First-principles data

formula  symmetry  case  method  atomic volume [A^3/atom]  measured
trirutile-type Li2TiF6  -  -  DFT (PBE)  11.2  volume 10.64 Å³/atom (diffraction)
tantalum vanadium oxide (TaVO5)  P21/m  (001)-plane biaxial strain: +1.2%  PBE+D3(BJ)  12.3  unstrained TaVO5 (Pnma): volume 16.19 Å³/atom (diffraction)
TlInS3  R3m  -1% biaxial strain in the (0001) plane  MACE-MPA-0+D3(BJ) (machine-learned potential)  21.9  -
PtAlPb  Imma  -  DFT (LDA)  18.9  -
lead cadmium tin telluride (Pb3CdSn2Te6)  Amm2  (100)-plane biaxial strain: -3%  MACE-MPA-0 (machine-learned potential)  31.9  -
sodium yttrium bromide (Na3YBr6)  Fm-3m  at a pressure of 4 GPa  PET-MAD-S 1.6 (machine-learned potential)  29.9  -
Ga6AlSb7  R3m  +2.4% uniaxial strain along [0001]  PET-OMat-S (machine-learned potential)  30.5  -
cubic Ti2C  -  (110)-plane biaxial strain: +1.6%  DFT (PBEsol)  13.3  -
Ag3Cu2NiSn2  Pmm2  -1.5% biaxial strain in the (010) plane  DFT (PBEsol)  15.6  -
CaCdMn2Bi4 intermetallic  Pmm2  -  DFT (r2SCAN)  27.8  -
HfGe3O8  Cmmm  -  PET-MAD-S 1.6 (machine-learned potential)  10.1  -
lutetium silver selenide (LuAgSe2)  P212121  -  DFT (r2SCAN)  24.0  -
SbTe4  P4/mcc  (001)-plane biaxial strain: -0.75%  DFT (PBE)  33.5  -
CuIr intermetallic  P4/mmm  -  DFT (PBE)  13.4  -
lithium molybdenum iron phosphide (Li4MoFe3P4)  Amm2  (100)-plane biaxial strain: -2%  DFT (PBE)  13.7  -
ScCuF4  R-3m  -  PET-MAD-S 1.6+D3(BJ) (machine-learned potential)  11.5  -
corundum-type In2O3  R-3c  -  DFT (LDA)  12.6  volume 12.61 Å³/atom (diffraction)
Co10NiAg intermetallic  P3m1  -  PET-OMat-S (machine-learned potential)  11.5  -
face-centered cubic Pb  -  -  PBEsol+SOC  30.1  volume 30.32 Å³/atom (diffraction)
WTeMoO9  P2/m  -  DFT (PBEsol)  14.8  -
magnesium titanium tin oxide (Mg4TiSnO8)  F-43m  -  DFT (PBEsol)  10.9  -
Ga3Al2BN6  P3m1  -  DFT (r2SCAN)  10.2  -
molybdenum cobalt silicide (MoCoSi)  P-62m  -  PET-MAD-S 1.6 (machine-learned potential)  12.4  -
Ca2SeTe  R3m  -  DFT (PBEsol)  38.4  -
SnPtS4  C2/m  -  PET-OMat-S+D3(BJ) (machine-learned potential)  20.7  -
Al2NP  P-4m2  -  DFT (r2SCAN)  14.7  -
lanthanum yttrium scandium oxide (LaYSc2O6)  Cm  +2.25% axial strain in the [100] direction  DFT (r2SCAN)  13.5  -
La2Cu2In  P4/mbm  -  PBE+D3  23.7  volume 24.39 Å³/atom (diffraction)
Mg3Ag4In intermetallic  R-3m  (0001)-plane biaxial strain: +0.5%  vdW-DF2  20.7  -
indium antimonide (InSb)  R-3m  at a pressure of 2 GPa  PET-OMAD-S (machine-learned potential)  25.2  InSb (F-43m) at ambient pressure: volume 33.98 Å³/atom (diffraction)
manganese cobalt nickel phosphide (Mn2CoNiP2)  Pmn21  (001)-plane biaxial strain: +1.5%  DFT (PBEsol)  11.1  -
magnesium iodide (MgI2)  R-3m  (0001)-plane biaxial strain: +3%  PBEsol+D3(BJ)  33.1  unstrained MgI2 (P-3m1): volume 34.18 Å³/atom (150 K, diffraction)